DFT-PBE gives PdNiSi$_2$ (110) in P4mm (6.8 Å film) (remark: doubtful: it includes the strain energy of another functional's geometry) a surface energy σ of 0.94 J/m².
optB88-vdW predicts that HfZrTaSe$_6$ in Cm (remark: doubtful: it includes the strain energy of another functional's geometry) has a formation enthalpy of -1.21 eV/atom.
DFT-PBE predicts that BaPb (010) in Cmcm (6.5 Å film) has a surface energy σ of 0.23 J/m².
DFT-PBE gives a Cd-for-Ag substitution in CsCl-type LuAg (1 in 16) a density of states N(E) averaged over approximately E$_F$ ± 0.4 eV of 0.609 states/eV per atom.
HSE06@PBE predicts that a sheet of α-SnSe in Pnma (4 layers) has a calculated band gap E$_g$ of 1.18 eV. As measured, SnSe (alpha phase monolayer, staggered black-phosphorus type, Pnma) has a band gap of 2.12 eV (monolayer, film, 4.2 K, scanning tunneling spectroscopy).
DFT-PBE predicts that Ta$_2$NbSi$_6$ (001) in C222 (19.7 Å film) (remark: doubtful: it includes the strain energy of another functional's geometry) has a surface energy σ of 2.35 J/m².
HSEsol gives GaAlNP (11$\bar{2}$0) in R3m (3.5 Å film) a calculated band gap E$_g$ of 3.37 eV.
HSE06@PBE predicts that K2Bi2SnS6 in P-31m has a calculated band gap E$_g$ of 1.74 eV.
DFT-r2SCAN predicts that the (110) surface of W in Im-3m (11.2 Å film) has a work function of 4.86 eV. In experiments on it, the work function is 5.25 eV (bcc, single crystal, (110) face, field emission retarding potential).
MACE-MPA-0 (machine-learned potential) gives Mg substituting for Sn in SnSi6C in P1 (1 in 4) (remark: doubtful) a substitutional energy of 0.06 eV.
rigid-ion Morse (force field) gives ZrTiO4 in Pmn21 a cell volume per atom of 19.3 Å^3/atom.
PBEsol+D3 gives BiCuSeO in P4/nmm (remark: doubtful: the gap is so narrow that the bands may be crossed or inverted) a calculated band gap E$_g$ of 0.11 eV. As measured, it has a band gap of 0.8 eV (ZrSiCuAs type, approximate).
DFT (LDA) predicts that WMo$_2$ (010) in Fmmm (4.4 Å film) has a work function of 4.74 eV.
PBE+D3(BJ) predicts that TiBrCl$_3$ in P1 (remark: doubtful) has a hole effective mass m$_h$* harmonically averaged over directions of 1.978 mₑ.
DFT-PBE predicts that a Te-for-P substitution in zincblende AlP (1 in 16) has a substitutional energy of 1.52 eV.
DFT-HSE06 predicts that a neutral native C interstitial in 4H-SiC (72-atom cell) has a calculated HOMO-LUMO gap of 1.177 eV, a net spin magnetic moment per cell of 2 μB and a largest on-site spin moment of 0.235 μB.
DFT-r2SCAN gives Na$_3$LiNb$_4$O$_{12}$ in C2 an average distance between Li and its 4 nearest neighbours of 2.005 Å and an average distance between Na and its 4 nearest neighbours of 2.325 Å.
r2SCAN+rVV10 predicts that a nanosheet of ordered AlSe$_{0.5}$S$_{0.5}$ in P6$_3$mc (3 layers) has a calculated band gap E$_g$ of 1.77 eV.
DFT-HSE06 gives manganese tungsten oxide (MnWO₄) in #13 a net magnetization of 0.83 μB per atom.
PBE+D3(BJ) predicts that a nanosheet of Fe$_2$AsI in P4mm (2 layers) has an energy of cleavage of 0.69 J/m².
DFT (LDA) predicts that InGaNAs (11$\bar{2}$0) in P3m1 (3.8 Å film) has a conduction band minimum below the vacuum level of 3.57 eV.
DFT-PBE predicts that PtPdSi$_2$ in Pmn2$_1$ has a density of states N(E) averaged over approximately E$_F$ ± 0.2 eV of 0.233 states/eV per atom.
DFT-PBEsol predicts that CsCl-type MgPd has a density of states N(E) averaged over approximately E$_F$ ± 0.2 eV of 0.435 states/eV per atom.
DFT-PBE predicts that ilmenite-type MgTiO$_3$ has a formation enthalpy of -2.93 eV/atom. When it is measured, the formation enthalpy is -1570 kJ/mol, or -3.26 eV/atom (298 K, Kubaschewski's thermochemical tables).